DFT results

Within PBE, orthorhombic NbO4Si (Cmmm) is found to have an atomic volume of 10 Å³/atom.
monoclinic ordered Fe2As0.5P0.5 (P21/m) (ferromagnetic order) was studied in PBE, where its atomic volume equals 12 Å³/atom.
Within PBEsol, trigonal Hg6S5Se (P-3m1) is found to have an atomic volume of 21 Å³/atom.
When unstrained KO3Ta (Pm-3m) is measured, the volume is 12.69 Å³/atom (298 K, diffraction). cubic KO3Ta (Pm-3m) ((001) plane strained biaxially by -3%) was studied in PBEsol, where its atomic volume equals 12 Å³/atom.
rhombohedral S4Se3Zn7 (R3m) (R3m ordered phase, 43% dissimilar pairs) was studied in PET-OMat-S+D3(BJ) (machine-learned potential), where its atomic volume equals 21 Å³/atom.
Within SevenNet-l3i5 (machine-learned potential), Ru2RhAl3 (P-3m1) is found to have an atomic volume of 13 Å³/atom.
trigonal K2O9W3 (P-3m1) (uniaxial [11-20] strain of -1.5%) was studied in MACE-MPA-0 (machine-learned potential), where its atomic volume equals 13 Å³/atom.
Within PBE, MgZn5O6 (P-3m1) (-3% uniaxial strain along [11-20]) is found to have an atomic volume of 10 Å³/atom.
ErHgSn (F-43m) was studied in PBEsol, where its atomic volume equals 27 Å³/atom.
In experiments on unstrained S2Ti (P-3m1), the volume is 19.14 Å³/atom (diffraction). Within LDA, trigonal S2Ti (P-3m1) (uniaxial [11-20] strain of +0.75%) is found to have an atomic volume of 17 Å³/atom.
As measured, CuO2Sc (P63/mmc) at ambient pressure has a volume of 12.79 Å³/atom (300 K, diffraction). 2H-CuO2Sc (P63/mmc) (at 3 GPa) was studied in PBE, where its atomic volume equals 13 Å³/atom.
Within GFN1-xTB (tight binding), orthorhombic ordered In0.5Ga0.5N (Ima2) is found to have an atomic volume of 15 Å³/atom.
Within MACE-MPA-0 (machine-learned potential), ScCu3S3 (R-3) is found to have an atomic volume of 17 Å³/atom.
Within r2SCAN, orthorhombic ordered Ga0.75Al0.25N (Cmmm) is found to have an atomic volume of 9 Å³/atom.
Within SevenNet-0 (machine-learned potential), Sn2GeSi3N8 (Pm) (+1.2% uniaxial strain along [001]) is found to have an atomic volume of 13 Å³/atom.
Within GFN1-xTB (tight binding), SnGe (P63mc) (at 0.5 GPa) is found to have an atomic volume of 28 Å³/atom.
Experimentally, PtSb (P63/mmc) has a volume of 20.10 Å³/atom (diffraction). NiAs-type PtSb was studied in r2SCAN, where its atomic volume equals 21 Å³/atom.
hexagonal SSeW (P-6m2) ((0001) plane strained biaxially by -2%) was studied in vdW-DF-cx, where its atomic volume equals 18 Å³/atom.
trigonal AlHfN2YZr3 (P3m1) (at 10 GPa) was studied in MACE-MPA-0 (machine-learned potential), where its atomic volume equals 17 Å³/atom.
When CoIn2 (Fddd) is measured, the volume is 18.46 Å³/atom (diffraction). CoIn2 (C2/c) was studied in PET-OMat-S (machine-learned potential), where its atomic volume equals 19 Å³/atom.
monoclinic ordered Ge0.5Si0.5O2 (Pc) ((001) plane strained biaxially by +3%) was studied in LDA, where its atomic volume equals 15 Å³/atom.
Experiment gives NaNbO3 (Pbcm) a volume of 11.88 Å³/atom (diffraction). Within PET-OMat-S (machine-learned potential), NaNbO3 (R3m) is found to have an atomic volume of 13 Å³/atom.
Within PET-OMat-S (machine-learned potential), rhombohedral ordered Ge0.4Sn0.6 (R-3m) is found to have an atomic volume of 32 Å³/atom.
Within MS2, monoclinic CGe8Si7 (Cm) (at 4 GPa) is found to have an atomic volume of 19 Å³/atom.
Within MS2, trigonal ordered InP0.5As0.5 (P3m1) is found to have an atomic volume of 27 Å³/atom.
monoclinic N3Nb2Ta (C2/m) was studied in revPBE, where its atomic volume equals 11 Å³/atom.
In experiments on W (Im-3m), the volume is 15.85 Å³/atom (diffraction). cubic W (Fm-3m) was studied in GFN1-xTB (tight binding), where its atomic volume equals 17 Å³/atom.
Pb2TiSnO6 (Pmm2) (-1% biaxial strain in the (001) plane) was studied in PBE, where its atomic volume equals 14 Å³/atom.
Within PBE+D3(BJ), monoclinic Br2CdCl2Hg (P21/m) is found to have an atomic volume of 28 Å³/atom.
CuAu-ordered InGaP2 (P-4m2) was studied in r2SCAN, where its atomic volume equals 23 Å³/atom.
trigonal ordered Si0.125Ge0.875 (P3m1) was studied in LAK, where its atomic volume equals 24 Å³/atom.
Within SevenNet-l3i5 (machine-learned potential), rhombohedral Li2NbS6Ta (R-3) is found to have an atomic volume of 19 Å³/atom.